Simulation summary

Within evGW@r2SCAN, BaSr3Mg2As4 [Cm] is found to have a computed band gap of 1.80 eV. Within LDA, In₃PAs₂ [Pmm2, orthorhombic] is found to have a computed band gap of 0.00 eV. Measurements on In3PAs2 (alloy, F-43m) find a band gap of 0.7 eV (0 K, transmission edge and photoluminescence). L10 VIr [P4/mmm, tetragonal] (+3.6% shear, axes [110] and [001]) was studied in HSE06, where its computed band gap equals 0.00 eV. Within r2SCAN, SrZnSi [P6₃/mmc, hexagonal] (keeping the BaZnSi lattice) is found to have a computed band gap of 0.00 eV. Mn2FeGe [P4/mmm] was studied in PBEsol, where its computed band gap equals 0.00 eV. Mg₂ScTaO₆ [R3, rhombohedral] (biaxial ε∥ = -0.75%, (0001) plane) was studied in AM05, where its computed band gap equals 4.35 eV. Within HSE06, Sr₂CaSbBr₃ [P4/mmm, tetragonal] is found to have a computed band gap of 2.23 eV. Pb2SnSe2Te [P-3m1] was studied in r2SCAN, where its computed band gap equals 0.43 eV. Within HSEsol, MgVGe [P4/nmm, tetragonal] (6 GPa) is found to have a computed band gap of 0.00 eV. Ca₃WO₆ [C2/m, monoclinic] was studied in QSGW, where its computed band gap equals 6.04 eV. Measurements on Ca3WO6 (P21/c) find a band gap of 3.6 eV (powder, diffuse reflectance). Within SCAN+rVV10, GaNbO₄ [I-4m2, tetragonal] (keeping the AlNbO₄ lattice) is found to have a computed band gap of 2.13 eV. Within r2SCAN, antiperovskite Ca3SnO [Pm-3m] (-0.75% biaxial strain in the (111) plane) (remark: doubtful: the gap is so narrow that the bands may be crossed or inverted) is found to have a computed band gap of 0.12 eV. Within N12-SX, VRhSn [F-43m, cubic] is found to have a computed band gap of 1.39 eV. WC-type HfS (biaxial ε∥ = -2.4%, (11-20) plane) was studied in PBEsol, where its computed band gap equals 0.00 eV. MoTlOCl₄ [C2, monoclinic] (biaxial ε∥ = +0.75%, (100) plane) was studied in HSE06, where its computed band gap equals 1.83 eV. hcp Ag [P63/mmc] (+2.25% shear strain between [0001] and [11-20]) was studied in SCC-DFTB (tight binding), where its computed band gap equals 0.00 eV. In experiments on unstrained Ag (Fm-3m), the band gap is 0 eV (a metal, no gap). Within HISS, VCrPt₄ [Pmmm, orthorhombic] is found to have a computed band gap of 0.00 eV. Within PBEsol, YCu3As2 [P-3m1] is found to have a computed band gap of 0.00 eV. TiRuFeGe [F-43m, cubic] (-1.5% [001] uniaxial strain) was studied in HISS, where its computed band gap equals 1.61 eV. MgCuGa [P-62m, hexagonal] (keeping the MgCuAl lattice) was studied in r2SCAN, where its computed band gap equals 0.00 eV. Within HISS, HfZrMoZn [P4mm, tetragonal] is found to have a computed band gap of 0.00 eV. CsKAuP [Ama2, orthorhombic] (keeping the RbKAuP lattice) was studied in DD-r2SCANH+SOC, where its computed band gap equals 1.90 eV. Within HSE06, K2YO6Br [Fm-3m] (on the lattice of K2YO6I) is found to have a computed band gap of 2.03 eV. HfZrS₂Te₂ [Cm, monoclinic] (biaxial ε∥ = +1%, (100) plane) was studied in r2SCAN+D3(BJ)-ATM+SOC (remark: doubtful: the gap is so narrow that the bands may be crossed or inverted), where its computed band gap equals 0.06 eV. Within r2SCAN+rVV10, VRuCoSi₃ [R3m, rhombohedral] is found to have a computed band gap of 0.00 eV. Be₃ZnSe₄ [P-43m, cubic] was studied in r2SCAN+D3(BJ), where its computed band gap equals 3.13 eV. Within DD-r2SCANH, Zn₅SSe₃Te [R3m, rhombohedral] is found to have a computed band gap of 1.71 eV. Sc₂Te₂S [R-3m, rhombohedral] was studied in LDA, where its computed band gap equals 0.00 eV. Within SOGGA11, ZnHgSe₂ [Cm, monoclinic] (+2% [001] uniaxial strain) is found to have a computed band gap of 0.74 eV. Within HSE06, BAl₃AsSb₃ [R3m, rhombohedral] is found to have a computed band gap of 0.41 eV. Within GW (G0W0@r2SCAN), In₃Al₂As₅ [R3m, rhombohedral] (+1.5% [0001] uniaxial strain) is found to have a computed band gap of 0.96 eV. Within optB88-vdW, CdTl₄Sb₄Te [R3m, rhombohedral] is found to have a computed band gap of 0.00 eV.